MgBrI in P3m1, uniaxially strained by -1.6% along [11-20]; PET-MAD-S 1.6+D3(BJ) (machine-learned potential) (remark: without LO-TO splitting); highest-frequency Γ mode without LO–TO splitting: 287 cm⁻¹
hexagonal-diamond germanium in P6_3/mmc; PET-MAD-S 1.6 (machine-learned potential) (remark: without LO-TO splitting); highest-frequency Γ mode without LO–TO splitting: 290 cm⁻¹; vs observed: highest zone-centre phonon = 299 cm⁻¹ (4-layer polytype, powder, Raman)
AlBP2 in P3m1; DFT-PBEsol (remark: without LO-TO splitting); highest-frequency Γ mode without LO–TO splitting: 694 cm⁻¹
Sb2Se2Te in R-3m, ε_biax = +1% in the (0001) plane; PBE+D3 (remark: without LO-TO splitting); highest-frequency Γ mode without LO–TO splitting: 186 cm⁻¹
Cd3Se2Te in P3m1; MACE-MPA-0+D3(BJ) (machine-learned potential) (remark: without LO-TO splitting); highest-frequency Γ mode without LO–TO splitting: 184 cm⁻¹
CuZn4O5 in R3m; MACE-MPA-0 (machine-learned potential) (remark: without LO-TO splitting); highest-frequency Γ mode without LO–TO splitting: 512 cm⁻¹
aluminum nitride (AlN) in P6_3/mmc, starting from the NiAs-type structure; DFT-PBEsol (remark: without LO-TO splitting); highest-frequency Γ mode without LO–TO splitting: 786 cm⁻¹; vs observed: AlN (F-43m): highest zone-centre phonon = 646 cm⁻¹ (film, infrared spectroscopic ellipsometry)
CuBiH4 in Cmmm; SevenNet-l3i5 (machine-learned potential) (remark: doubtful: it relaxed to a cell whose proportions differ from the given one's by over 8%; without LO-TO splitting); highest-frequency Γ mode without LO–TO splitting: 1516 cm⁻¹